First-principles data

Mg2TiS4 (P-3m1)
functional: MACE-MPA-0 (machine-learned potential)
volume: 21 Å³/atom

tetragonal Pt₅AgP (P4/mmm)
functional: DFT-PBEsol
volume: 15 Å³/atom

tetragonal Ca₂LiPt₄Ge₃ (P4̄m2)
functional: DFT-PBEsol
volume: 18 Å³/atom

bcc Ag, pressure: 2 GPa
functional: DFT-HSE06
volume: 18 Å³/atom
experimental value: Ag (Fm-3m) at ambient pressure: volume 16.87 Å³/atom (diffraction)

monoclinic Pb₅S₂SeTe₂ (C2/m)
functional: DFT-r2SCAN
volume: 30 Å³/atom

monoclinic SrGaTaO₅ (C2/c)
functional: mBEEF
volume: 14 Å³/atom

trigonal RhSn₄ (P3₁21)
functional: DFT-PBEsol
volume: 23 Å³/atom

orthorhombic MnFe₃ (Pmma), +3% uniaxial deformation along [100]
functional: DFT-PBEsol
volume: 11 Å³/atom

hexagonal La₅ZnPb₃ (P6₃/mcm)
functional: DFT-r2SCAN
volume: 32 Å³/atom

tetragonal Fe₃B (I4̄2m)
functional: DFT-HSE06
remark: doubtful
volume: 10 Å³/atom

tetragonal YTiPt₂ (P4/mmm)
functional: SCAN+rVV10
volume: 18 Å³/atom

tetragonal SnHgSe₂ (P4/mmm)
functional: DFT-PBEsol
volume: 24 Å³/atom

tetragonal YbPd₂Pt (P4/mmm), (001) plane strained biaxially by +1.6%
functional: DFT-PBEsol
volume: 16 Å³/atom

tetragonal Ti₂FeIr₂CuGa₂ (I4̄)
functional: PET-OMat-S (machine-learned potential)
volume: 14 Å³/atom

tetragonal Lu₂FeGaC (P4/mmm)
functional: PET-OMat-S (machine-learned potential)
volume: 17 Å³/atom

triclinic C₈H₆ClN (P1̄)
functional: HSE06+D3
volume: 12 Å³/atom

tetragonal Y₂RuZnC (P4/mmm), (100) plane strained biaxially by -1%
functional: optPBE-vdW
volume: 19 Å³/atom

TaNbNi3 (P4mm)
functional: DFT-PBEsol
volume: 13 Å³/atom

monoclinic FeNb₂S₆ (Cm)
functional: rVV10
volume: 19 Å³/atom

tetragonal TiNi₂Ga (P4/mmm)
functional: DFT-r2SCAN
volume: 13 Å³/atom
experimental value: TiNi2Ga (Fm-3m): volume 12.71 Å³/atom (diffraction)

cubic Ca₂ZnSn (Fm3̄m)
functional: AM05
volume: 26 Å³/atom

tetragonal MgSc₂Ni (P4/mmm)
functional: PET-OMat-S (machine-learned potential)
volume: 20 Å³/atom

cubic Sr₂YFeO₆ (Fm3̄m)
functional: DFT-PBEsol
volume: 13 Å³/atom

orthorhombic TiPd₃ (Pmmn), (001) plane strained biaxially by +1.5%
functional: MACE-MPA-0 (machine-learned potential)
volume: 16 Å³/atom
experimental value: unstrained TiPd3 (Pm-3m): volume 13.94 Å³/atom (diffraction)